Within HSE12, SrCaTi4O10 (P1) (-3% biaxial strain in the (100) plane, other dimensions held) is found to have a calculated smallest direct gap of 5.145 eV.

trigonal Ca1 Cl6 Sb1 Tl1 (P312) was studied in TASK, where its calculated smallest direct gap equals 4.498 eV.

triclinic Ge6 H16 O4 P2 (P-1) was studied in DD-r2SCANH, where its calculated smallest direct gap equals 5.337 eV.

trigonal Ge1 S7 Sb4 (P-3m1) (+0.75% biaxial strain in the (0001) plane) was studied in HSE06, where its calculated smallest direct gap equals 0.777 eV.

Within LDA, InGaO3 II is found to have a calculated smallest direct gap of 1.707 eV. Experimentally, InGaO3 (β-Ga2O3 type, C2/m) has a band gap of 3.3 eV (approximate).

Within PBEsol+U+D3(BJ), Rb2Li4UO6 (P-3m1) is found to have a calculated smallest direct gap of 3.446 eV.

B2 magnesium oxide was studied in N12-SX, where its calculated smallest direct gap equals 5.711 eV. Measurements on MgO (Fm-3m) find a band gap of 7.6 eV.

Cu2ScAlSe4 (Aem2) was studied in HSE06, where its calculated smallest direct gap equals 1.236 eV.

monoclinic C10H4F3NO2S (P21/c) (at 4 GPa) was studied in HSE06+D3(BJ), where its calculated smallest direct gap equals 3.681 eV.

trigonal Ge1 In1 P1 (P3m1) was studied in HSE06, where its calculated smallest direct gap equals 0.715 eV and its median energy of the optical transitions equals 4.170 eV.

Within HSE06+D3(BJ), monoclinic C26H10F4S4 (P21/c) (at 1.5 GPa) is found to have a calculated smallest direct gap of 2.778 eV.

orthorhombic B1 Te1 (Fmm2) (+3.38% shear strain between [010] and [100]) was studied in TASK, where its calculated smallest direct gap equals 3.012 eV.

cubic KTO was studied in WC, where its calculated smallest direct gap equals 2.718 eV. In experiments on it, the smallest direct gap is 4.15 eV (295 K, spectroscopic ellipsometry).

Within DD-RSH-CAM, tetragonal Cd1 K2 O4 Ti1 (I-4) is found to have a calculated smallest direct gap of 6.825 eV.

n = 2 Ruddlesden–Popper Ba3Hf2S7 (+2.4% shear strain between [110] and [001]) was studied in B3LYP, where its calculated smallest direct gap equals 2.195 eV.

Within HSE06, tetragonal Cd2 O4 Ti1 (P4322) is found to have a calculated smallest direct gap of 3.389 eV.

Within HSE06+D3(BJ), orthorhombic C5H5Br2N (Pca21) (at 3 GPa) is found to have a calculated smallest direct gap of 3.349 eV.

Within DD-RSH-CAM, CaAg2SnSe4 (I-42m) is found to have a calculated smallest direct gap of 1.840 eV.

monoclinic C2H2N6O4 (P21/c) (at 4 GPa) was studied in r2SCAN+D3(BJ), where its calculated smallest direct gap equals 3.259 eV.

Within PBEsol, orthorhombic Cd1 Li2 Se4 Si1 (Pmn21) is found to have a calculated smallest direct gap of 1.929 eV.

Within SCAN0, monoclinic C2H6Cd (P21/c) (at 4 GPa) is found to have a calculated smallest direct gap of 5.903 eV.

trigonal Mo2 S2 Se2 Te2 W1 (P3m1) (-3% biaxial strain in the (0001) plane, other dimensions held) was studied in r2SCAN+D3(BJ) (remark: doubtful: the gap is so narrow that the bands may be crossed or inverted), where its calculated smallest direct gap equals 0.655 eV.

Within mTASK, orthorhombic Ag1 As2 Cu1 Ga4 Te4 (C222) (at 8 GPa) is found to have a calculated smallest direct gap of 1.181 eV.

Within LDA+U, LaBi2O4Cl (P4/mmm) is found to have a calculated smallest direct gap of 1.471 eV. Experimentally, LaBi2O4Cl (P21/c) has a band gap of 2.79 eV (powder, optical absorption edge).

Within HSEsol, trigonal Bi1 Sb5 Te9 (P3m1) (on the lattice of InSb5Te9) is found to have a calculated smallest direct gap of 0.376 eV.

triclinic Bi4 O11 Ta2 (P-1) was studied in mBJ, where its calculated smallest direct gap equals 3.801 eV.

monoclinic Ge1 O2 Sn1 (Pc) was studied in DD-RSH-CAM, where its calculated smallest direct gap equals 3.161 eV and its median energy of the optical transitions equals 5.965 eV.

Pb3O4 (Pbam) was studied in rev-vdW-DF2, where its calculated smallest direct gap equals 1.636 eV.

orthorhombic silver metasilicate (P212121) (-0.75% biaxial strain in the (001) plane) was studied in B3LYP, where its calculated smallest direct gap equals 2.414 eV.

orthorhombic Cu2 Hg1 S2 Se2 Sn1 (Fmm2) (+0.8% biaxial strain in the (001) plane) was studied in r2SCAN (remark: doubtful: the gap is so narrow that the bands may be crossed or inverted), where its calculated smallest direct gap equals 0.089 eV.

triclinic C2 N2 Se2 Sn1 (P-1) (at 1 GPa) was studied in DSH, where its calculated smallest direct gap equals 3.356 eV.

Within GW (G0W0 from r2SCAN), orthorhombic Cd2 Pb3 S3 Se2 (Imm2) (on the lattice of Cd2Hg3S3Se2) is found to have a calculated smallest direct gap of 0.895 eV.